| Formula | Symmetry | System | Functional | Volume [Å³/atom] | observed |
|---|---|---|---|---|---|
| beta-mercury sulfide | F-43m | [001] axis strained uniaxially by -0.5% | DFT-HSE06 | 26.0 | unstrained HgS (F-43m): volume = 25.05 Å³/atom (diffraction) |
| alpha-SnO | P4/nmm | - | rVV10 | 18.7 | volume = 18.13 Å³/atom (296 K, diffraction) |
| CaLaPt2Zn2 | P-3m1 | - | MACE-MPA-0 (machine-learned potential) | 22.0 | - |
| HfRuCoP2 | I-4m2 | - | r2SCAN+rVV10 | 13.3 | - |
| Cd3Pt2Au | P4/mmm | - | DFT-r2SCAN | 17.6 | - |
| Hg4CdSe2Te3 | Imm2 | - | DFT-HSE06 | 32.8 | - |
| Pb5SnS2Te4 | Pm | -2.4% biaxial strain in the (100) plane | r2SCAN+rVV10 | 30.5 | - |
| CsPbCO3F | P-6m2 | +0.5% (0001) biaxial strain | DFT-PBEsol | 17.9 | unstrained CsPbCO3F (P-6m2): volume = 18.35 Å³/atom (293 K, diffraction) |
| YZnGa | P6_3mc | at a pressure of 4 GPa | MS2 | 18.8 | - |
| Pb2CdSe2Te | Cm | - | DFT-r2SCAN | 28.9 | - |
| MnIn | P6/mmm | [11-20] axis strained uniaxially by -2% | SevenNet-0 (machine-learned potential) | 19.6 | - |
| Sr2SnO4 | P21/m | - | r2SCAN+rVV10 | 17.5 | - |
| Ag2CdZrS4 | I-42m | -0.5% (100) biaxial strain | mBEEF | 25.0 | - |
| Pb2MgSSe2 | Imm2 | - | vdW-DF | 27.7 | - |
| InAlSb2 | R3m | - | PET-OMAD-S (machine-learned potential) | 31.8 | - |
| Zr4Ta4SiGe3 | Amm2 | - | PET-MAD-S 1.6 (machine-learned potential) | 18.6 | - |
| Ni2CuGa3 | P-3m1 | - | DFT-HSE06 | 12.4 | - |
| BaPdBi2O6 | R3 | - | DFT-PBEsol | 16.1 | - |
| CsNaMnTe2 | I-4m2 | - | PET-OMat-S (machine-learned potential) | 36.5 | - |
| CaAlGa3O7 | P1 | [010] axis strained uniaxially by -1% | DFT-r2SCAN | 13.2 | - |
| V2Co2SiGe | P-4m2 | - | PET-OMat-S (machine-learned potential) | 13.6 | - |
| V5Pt | P-1 | - | MACE-MPA-0 (machine-learned potential) | 13.7 | - |
| RhNiCu2 | Pmm2 | - | DFT-PBEsol | 11.8 | - |
| Sc2HfS4 | Cmmm | - | WC | 19.0 | - |